LiAgIn2Se4 (I-4) was studied in HISS, where its mean electron mass equals 0.18 m_e. Within PBEsol, Ag2SbGaSe4 (Ama2) (remark: doubtful: it relaxed to a cell whose proportions differ from the given one's by over 8%) is found to have a volume of 27 Å³/atom. the niobium molybdenum lead germanide Nb3Mo3PbGe (R3) (uniaxial [0001] strain of +3%, laterally clamped) was studied in HSEsol+SOC, where its theoretical band gap equals 0.0 eV. TaMoS2Se2 (R3m) was studied in r²SCAN+D3(BJ), where its volume equals 20 Å³/atom. the magnesium mercury zinc selenide MgHg2Zn2Se5 (R3m) was studied in PET-OMat-S (machine-learned potential), where its lowest optical phonon at the zone centre (negative if imaginary) equals 20.13 cm⁻¹. Within PBEsol, orthorhombic perovskite cadmium titanate (Pnma) is found to have an elastic Debye temperature of 569.1 K. Within BLYP, MgV2O4 (I41/amd) (at 10 GPa) is found to have a net moment of 0.0 μB/atom. Pt2NiAl3 intermetallic (P-4m2) was studied in PBEsol, where its density of states within about 0.4 eV of the Fermi level equals 0.511 states/eV per atom. SrMg2P2O8 (P-3) was studied in MACE-MPA-0 (machine-learned potential), where its elastic constant C44 equals 24.89 GPa, its Poisson's ratio (Hill average) equals 0.327, its longitudinal speed of sound in a polycrystal equals 6.209 km/s, its transverse speed of sound in a polycrystal equals 3.152 km/s and its elastic Debye temperature equals 428.6 K. the bismuth tungsten oxide Bi6WO12 (R-3) was studied in LAK (remark: doubtful: it includes the strain energy of another functional's geometry), where its energy of formation equals -1.6 eV/atom. 27H-silicon carbide (P3m1) (-0.5% axial strain in the [11-20] direction) was studied in MACE-MPA-0 (machine-learned potential), where its volume equals 11 Å³/atom. In the lab, unstrained SiC (R3m) shows a volume of 10.35 Å³/atom (diffraction). C10H10FeN4O10 (P-1) was studied in mTASK (remark: doubtful), where its mean electron mass equals 5.55 m_e.